Crystal & Symmetry & System & Functional & V/N [Å³/atom] & experiment \\
\hline
Ti2Sn2S5Se3 & P3m1 & at 2 GPa & r2SCAN+D3(BJ) & 21 & - \\
ZrTa3C4 & C2/m, No. 12 & - & GGA-PBEsol & 11 & - \\
TaAsP & P2/c & - & PET-MAD-S 1.6 (machine-learned potential) & 17 & - \\
NaNbO3 & Pm-3m & - & GGA-PBEsol & 12 & volume 12.24 Å³/atom (diffraction) \\
Li2FeAlO4 & Pmn21, No. 31 & - & GGA-PBEsol & 10 & - \\
RuNi2Pt2Pd & P4/mmm, No. 123 & +1% equibiaxial strain in (001) & PET-OMat-S (machine-learned potential) & 14 & - \\
Hg2Zn3Se2STe2 & P1 & Cm order with 46% unlike pairs & SevenNet-l3i5 (machine-learned potential) & 28 & - \\
Ca5MgTe5S & Cm, No. 8 & -1.5% equibiaxial strain in (100) & HSE & 29 & - \\
YScAl4N6 & Pm, No. 6 & +2.4% [001] uniaxial strain & GGA-PBEsol & 10 & - \\
BeTe & F-43m & - & r2SCANh & 23 & - \\
Y2NiGe3 & P6/mmm, No. 191 & - & PET-OMat-S (machine-learned potential) & 20 & - \\
MgIn2Se2Te2 & C2 & - & HSE & 33 & - \\
MgCdGe & F-43m, No. 216 & +0.75% [111] uniaxial strain & PET-OMAD-S (machine-learned potential) & 22 & - \\
CaGeF6 & P-31c & - & GGA-PBEsol & 14 & - \\
CS2 (carbon disulfide) & Pbcn, No. 60 & external pressure of 2 GPa & rVV10 & 22 & - \\
YCoIr4 & Cmmm, No. 65 & - & GGA-PBEsol & 16 & - \\
Fe2Co5Ni5 & C2/m & -0.5% biaxial strain in the (010) plane & GGA-PBEsol & 10 & - \\
SnBiSe3 & R-3, No. 148 & +0.8% equibiaxial strain in (0001) & r2SCAN+D3(BJ) & 30 & - \\
CsRbPtH4 & I-4m2, No. 119 & +2% [100] uniaxial strain & PET-OMAD-S (machine-learned potential) & 22 & - \\
Rh10HfGe5 & Pm, No. 6 & - & GGA-PBEsol & 14 & - \\
mu-Ta7Co6 & - & - & r²SCAN & 14 & - \\
SrAuCdGe2 & I-4m2, No. 119 & - & MACE-MPA-0 (machine-learned potential) & 23 & - \\
NpCo2 & Fd-3m, No. 227 & - & GGA-PBEsol & 13 & volume 14.56 Å³/atom (diffraction) \\
MnTe2 & P-3m1 & - & rev-vdW-DF2 & 25 & MnTe2 (Pa-3): volume 27.89 Å³/atom (diffraction) \\
silicon-I & - & - & GGA-PBEsol & 20 & volume 20.02 Å³/atom (298 K, diffraction) \\
In2O3 & Pbca & - & PET-OMat-S (machine-learned potential) & 13 & In2O3 (R-3c): volume 12.61 Å³/atom (diffraction) \\
KAlSe2 & I-42d, No. 122 & external pressure of 4 GPa & GGA-PBEsol & 25 & - \\
Zr2Ni2GeSb & I-42d, No. 122 & - & r²SCAN & 18 & - \\
CoNi3Si4 & Pmc21, No. 26 & -3% equibiaxial strain in (001) & SevenNet-l3i5 (machine-learned potential) & 12 & - \\
Hf2ZrTiN4 & C2/m, No. 12 & -2% [100] uniaxial strain & GGA-PBEsol & 11 & - \\
SrBi2O6 & P-31m, No. 162 & external pressure of 5 GPa & GGA-PBEsol & 15 & SrBi2O6 (P-31m) at ambient pressure: volume 15.77 Å³/atom (diffraction) \\
C10H6In2F4N4 & C2/m, No. 12 & - & rVV10 & 12 & - \\